First-principles data

GeBi2Te4, two-dimensional (2D) nanosheet, +0.5% uniaxial strain in its plane, at right angles to a shortest lattice vector by revPBE (remark: doubtful) => conduction band minimum below the vacuum level 4.28 eV
ordered Hf1.5Zr0.5N (space group Amm2, No. 38) by AM05 => heat of formation -1.46 eV/atom
Tc2ThSi2 (space group I4/mmm, No. 139), +1.6% biaxial strain in the (001) plane by SevenNet-l3i5 (machine-learned potential) => cell volume per atom 18.1 Å3/atom
MnAu (space group Pm-3m) by PBE (remark: not the ground state) => magnetic moment 1.98 μB per atom
VCl2 (space group C2/m, No. 12), +4.5% shear strain between [010] and [001] by HSE06 => magnetic moment 0.00 μB per atom
Pb2AlPS6 (space group Fm-3m, No. 225) by PBEsol => calculated band gap 0.00 eV
NbGe2 (space group I4/mmm, No. 139) by PBE => heat of formation -0.28 eV/atom [expt.: NbGe2 (P6222): formation enthalpy -20.8 kcal/mol (298 K)]
ordered W0.5Mo0.5S2 (space group Cm, No. 8), -2.4% biaxial strain in the (100) plane by PBE (remark: doubtful) => CBM effective mass 0.54 m_e
ZnCoO2 (space group P3m1, No. 156) by PBEsol (remark: not the ground state) => magnetic moment 0.75 μB per atom
AlSc3O6 (space group R3, No. 146) by PBEsol => CBM effective mass 2.33 m_e
MnSb2F12, two-dimensional (2D) nanosheet, +1.5% uniaxial strain in its plane, at right angles to a shortest lattice vector by HSE03 => maximum atom-resolved spin moment 4.291 μ_B
ordered Cd0.25Zn0.75O (space group R3m, No. 160) by r2SCAN0 => calculated smallest valence-to-conduction band gap at the same k-point 2.492 eV [expt.: Cd0.25Zn0.75O (alloy, P63mc): band gap 2.46 eV (film, near-band-edge luminescence)]
rhodochrosite (MnCO3) (space group R-3c), -1% biaxial strain in the (10-10) plane by SCAN => maximum atom-resolved spin moment 4.554 μ_B [expt.: unstrained MnCO3 (calcite, R-3c): ordered moment 5 μB (for Mn)]
MoW2N3 (space group Immm, No. 71) by MACE-MPA-0 (machine-learned potential) (remark: without LO-TO splitting) => highest-frequency Γ mode without LO–TO splitting 587 cm^-1
NiFeCdO4 (space group Cmcm, No. 63) by PBE+U => unit cell dimension a 6.119 Å, b-axis length 9.274 Å, c lattice constant 6.377 Å
Sn3ZrS8, two-dimensional (2D) nanosheet by PBE => mean nearest-neighbour (NN) spacing 2.596 Å, geometric thickness (center to center of the outermost atoms) 2.963 Å, unit cell dimension a 7.405 Å, average Zr-site bond length (6 nearest neighbors) 2.599 Å
ordered In0.5Al0.5Sb (space group P-4m2, No. 115) by PBE => K_0 44 GPa
Mo4Hf8CN3 (space group P-3m1, No. 164) by WC => density of states N(E) averaged over approximately E_F ± 0.4 eV 0.867 states/eV per atom
YMoSi (space group P4/nmm), on the lattice of YMnSi by PBE => calculated band gap 0.00 eV
Li6PBi (space group P-6m2, No. 187), +0.75% biaxial strain in the (0001) plane by PBE0 => calculated smallest valence-to-conduction band gap at the same k-point 2.279 eV
CrKS2 (space group R-3m, No. 166), -1.2% biaxial strain in the (0001) plane by LDA => maximum atom-resolved spin moment 2.899 μ_B [expt.: unstrained CrKS2 (R-3m): ordered moment 3.04 μB (for Cr, powder neutron diffraction)]
Cd2PCl, two-dimensional (2D) nanosheet, +0.8% uniaxial strain in its plane, at right angles to a shortest lattice vector by MS2 (remark: doubtful) => conduction band minimum below the vacuum level 4.39 eV
Cu2CsI3 (space group Cmcm, No. 63), +1.5% biaxial strain in the (010) plane by PBEsol => cell volume per atom 34.7 Å3/atom [expt.: unstrained Cu2CsI3 (Cmcm): volume 35.30 Å³/atom (diffraction)]
InSbSe3, two-dimensional (2D) nanosheet, on the lattice of BiSbSe3 by optB86b-vdW => calculated smallest valence-to-conduction band gap at the same k-point 1.145 eV